Computed values

LDA run on SnGeTe2 in Pmc21 (remark: doubtful) finished: density of electronic states g(E) within roughly 0.2 eV on either side of the Fermi level = 0.029 states/eV per atom
HSE06 run on KLaZr2O6 in I-42m, at 1.5 GPa finished: computed minimum direct energy gap = 5.493 eV
PBE run on SrTi2SnS6 in P4/mmm, at 6 GPa finished: density of electronic states g(E) within roughly 0.2 eV on either side of the Fermi level = 0.271 states/eV per atom
LDA run on ordered GaAs0.5Sb0.5 in Pmm2, no. 25 (remark: doubtful) finished: density of electronic states g(E) within roughly 0.2 eV on either side of the Fermi level = 0.354 states/eV per atom, mean Fermi velocity ⟨vF⟩ = 10.51 10⁵ m/s
GFN1-xTB (tight binding) run on zinc-blende GaN in F-43m, +3% uniaxial strain along [111] finished: mean atomic volume = 13.1 Å³/atom [lab value: unstrained GaN (P63mc): volume = 11.52 Å³/atom (diffraction)]
LDA run on Sn5Cd3O8 in P4mm finished: density of electronic states g(E) within roughly 0.4 eV on either side of the Fermi level = 0.273 states/eV per atom
PBEsol run on AlInSc2O6 in R3, no. 146, under 4 GPa finished: mean atomic volume = 10.8 Å³/atom
r2SCAN run on luzonite-type Ga0.75Al0.25As, (001) in-plane biaxial strain of +2.4%, no out-of-plane cell relaxation finished: hole effective mass (harmonic mean over directions) = 0.123 mₑ, E_strain = 13.17 meV per atom, average in-plane normal stress (+ tensile, − compressive) = 3.674 GPa
MACE-MPA-0 (machine-learned potential) run on alpha-Si3N4 in P31c, no. 159, biaxial ε∥ = +1%, (11-20) plane finished: E_strain = 3.017 meV per atom, average in-plane normal stress (+ tensile, − compressive) = 4.486 GPa
PET-OMAD-S (machine-learned potential) run on NiPtSi2 in Pmn2_1, no. 31, biaxial ε∥ = -3.6%, (010) plane finished: mean atomic volume = 13.1 Å³/atom
PBE run on CdMnO2 in C2/m finished: mean atomic volume = 12.3 Å³/atom
MACE-MPA-0 (machine-learned potential) run on MgSi2 in P-3m1, no. 164 finished: mean atomic volume = 19.1 Å³/atom
HSE06@PBE run on AlGaIn2O6 in R3, no. 146, biaxial ε∥ = -3%, (0001) plane finished: computed minimum direct energy gap = 4.048 eV
PBE run on Hg3SSeTe in P3m1, no. 156 finished: lowest zone-center optical phonon frequency (negative if imaginary) = 17.82 1/cm
LDA run on HfBaN2 in R3m, no. 160, biaxial ε∥ = +2.4%, (0001) plane finished: computed energy gap = 1.36 eV [lab value: unstrained HfBaN2 (P4/nmm): band gap = 2.17 eV (polycrystal, optical absorption edge)]
PET-OMAD-S (machine-learned potential) run on Cu3PSe4 in Pmn21, -0.5% biaxial strain in the (100) plane finished: mean atomic volume = 19.8 Å³/atom [lab value: unstrained Cu3PSe4 (Pmn21): volume = 20.45 Å³/atom (diffraction)]